First-principles data

Crystal, Space group, System, Method, Volume [Å³/atom], experiment
MgHg4S5, P3m1, -2% uniaxial strain along [1-100], r2SCAN meta-GGA, 25, -
CsCrSe2, R-3m, -, r2SCAN meta-GGA, 26, -
Cu3NiPt2, Pmmm, -, SevenNet-l3i5 (machine-learned potential), 13, -
B3CFeMn3, Pm, ε_biax = +1.6% in the (001) plane, PET-OMat-S (machine-learned potential), 8, -
CsMnO4Rb2, I-42m, 1 GPa, PET-OMat-S (machine-learned potential), 22, -
Li3O4Ta, I-43m, -, PET-OMAD-S (machine-learned potential), 9, Li3O4Ta (C2/c): volume = 9.39 Å³/atom (diffraction)
GePt2Sc, Cmcm, -, MACE-MPA-0 (machine-learned potential), 17, -
CaGeTe2, Fd-3m, -, DFT (PBEsol), 29, -